DFT results

[r²SCAN, on the structure from r²SCAN+rVV10] Ba2NBr (R-3m): ion-clamped dielectric constant from the r2SCAN meta-GGA = 4.98
[PBE] Tb3Ni13B2 (P6/mmm) (remark: 4f moments left out): maximum local moment m_max = 0.31 Bohr magnetons, magnetic polarization J = 0.07 T, unsigned degree of spin polarisation at EF = 43 %, energy by which FM order is favored over the best competing order = 0.0 meV per magnetic atom
[HSE06] Ca(BH4)2 (P4_12_12): magnetic moment = 0.0 Bohr magnetons per atom
[r2SCAN] Tb3HO4 (P-6m2): D_calc = 8.34 g/cc, energy relative to competing phases = 109 meV/atom
[r2SCAN] Zr3Be5Zn (Amm2): D_calc = 4.99 g/cc, atomisation energy per atom = 4.38 eV/atom, density of states at the Fermi level = 0.567 per eV per atom
[PBE] CrBO3 (C2/c): V/N = 8 Å3/atom [observed: CrBO3 (R-3c): volume 8.59 Å³/atom (diffraction)]
[G0W0@r²SCAN] SrZrN2 (R-3m), start: r²SCAN: smallest direct energy gap from single-shot GW with r²SCAN orbitals and eigenvalues = 1.68 eV, ΔEg (direct minus fundamental, G0W0 from r²SCAN) = 0.53 eV
[r2SCAN] Mn2P (Cmcm): magnetic moment = 0.0 Bohr magnetons per atom
[vdW-DF-cx] RaSnSe2 (Cm): V/N = 32 Å3/atom
[r2SCAN] RbPtIrF6 (Pmmm): V/N = 17 Å3/atom
[r²SCAN+rVV10] Ba3Al3C16 (P6/mmm): V/N = 15 Å3/atom
[r2SCAN] NaCu(CN)2 (P3m1): magnetic moment = 0.0 Bohr magnetons per atom
[HSE06] CaVHO2 (I4/mcm): theoretical Eg (direct) = 2.64 eV, D_calc = 3.89 g/cc
[r2SCAN] MnGe (P6/mmm): V/N = 17 Å3/atom
[r²SCAN+rVV10] CsRh2P2 (I4/mmm): magnetic moment = 0.0 Bohr magnetons per atom
[a learned potential, harmonic, on a structure that the potential relaxed and DFT didn't] ordered K0.2Li0.8Br (P2_1): lowest Γ-point optical phonon frequency from a machine-learned potential (negative if imaginary) = 24 1/cm, highest Γ-point phonon frequency without LO-TO splitting (machine-learning potential) = 363 1/cm, phonon ω_min over cell-doubling q (ML potential, < 0 if imaginary) = 11 1/cm, largest imaginary phonon frequency from a machine-learning potential (given as negative, 0 if none) = 0 1/cm, maximum phonon frequency (machine-learning potential) = 379 1/cm, mean phonon frequency ⟨ω⟩ (MLIP) = 174 1/cm